Task: estimate the HSE06+D3(BJ) result for C7H3F2N [P21/m].
Answer: mean atomic volume 11.7 Å3/atom
Experimentally, it has a volume of 11.80 Å³/atom (172 K, diffraction).